{"formula": "Nb3ScO6", "sg": "R-3c", "xc": "r2SCANh", "atomic volume [A^3/atom]": 11.8}
{"formula": "stannite-type ZnCu2SiSe4", "xc": "DFT-r2SCAN", "atomic volume [A^3/atom]": 21.1}
{"formula": "CuNdCsTe3", "sg": "Cmcm", "xc": "optB86b-vdW", "atomic volume [A^3/atom]": 35.3}
{"formula": "Be4O7Se", "sg": "P1", "xc": "DFT-r2SCAN", "atomic volume [A^3/atom]": 10.2}
{"formula": "ZnCdMgAs2", "sg": "I41/acd", "xc": "DFT-r2SCAN", "atomic volume [A^3/atom]": 23.1}
{"formula": "tetragonal BiOI", "sg": "P4/nmm", "xc": "r2SCAN+rVV10", "atomic volume [A^3/atom]": 24.5, "observed": "volume 24.16 Å³/atom (diffraction)"}
{"formula": "BeCrNdB3", "sg": "Cmmm", "xc": "DFT-r2SCAN", "atomic volume [A^3/atom]": 11.4}
{"formula": "LiCu2Bi7Sb2", "sg": "P3m1", "xc": "r2SCAN+rVV10", "atomic volume [A^3/atom]": 29.1}